crystal, symmetry, case, functional, calculated band gap [eV], experiment
chalcostibite CuSbS2, Pnma, -, GLLB-SC, 2.1, band gap 1.5 eV
wurtzite zinc telluride, "P6₃mc, #186", (11-20) in-plane biaxial strain of +1.5%, DFT (PBEsol), 1.1, "ZnTe (P63mc): band gap 2.3 eV (nanostructure, micro-photoluminescence of single nanowires at room temperature)"
Al1 C2 V4 Zn1, "P-6m2, #187", uniaxial [1-100] strain of +3%, HISS, 0.0, -
As2 Cd1 La2 O2 Zn1, "P-4m2, #115", -, DFT (LDA), 0.7, -
NaSrSb, P63/mmc, +0.5% uniaxial strain along [1-100], TPSSh, 0.3, -
manganese disulphide, "P6₃mc, #186", (0001) in-plane biaxial strain of -2.4%, PBEsol+DMFT, 0.0, unstrained MnS2 (Pa-3): band gap 2.0 eV (approximate value quoted from Zhou et al.)
Cd3 Hg4 Se2 Te5, "R3m, #160", constrained to the Hg₄Zn₃Se₂Te₅ lattice, DFT (PBEsol), 0.0, -
Fe1 Pd2 Rh1, "P4/mmm, #123", constrained to the FeRhNi₂ lattice, hybrid DFT (HSE06), 0.0, -
N4 Nb1 Ti4, "I4/m, #87", -, r2SCAN+SOC, 0.0, -
Ga1 Mn1 Nb1, "I4mm, #107", -, DFT (PBEsol), 0.0, -
Au2 Co1 Pd1 Sn4, "C2/m, #12", (100) in-plane biaxial strain of -2.4%, DFT (r2SCAN), 0.0, -
O1 Se1 Sr2, "P4/nmm, #129", -, hybrid DFT (HSE06), 3.5, -
α-CF4, C2/c, -, DSH, 17.6, -
FeSi-type PtAl, -, uniaxial [001] strain of -1.6%, PBEsol+SOC, 0.0, "unstrained PtAl (cubic chiral B20 (FeSi type), P213): band gap 0 eV (metallic, no gap)"
Hf5 In2 Rh8 Ti1, "P2/m, #10", (100) in-plane biaxial strain of -1.2%, hybrid DFT (HSE06), 0.0, -
N8 Si5 Zr1, "F-43m, #216", constrained to the GeSi₅N₈ lattice, HSEsol, 4.6, -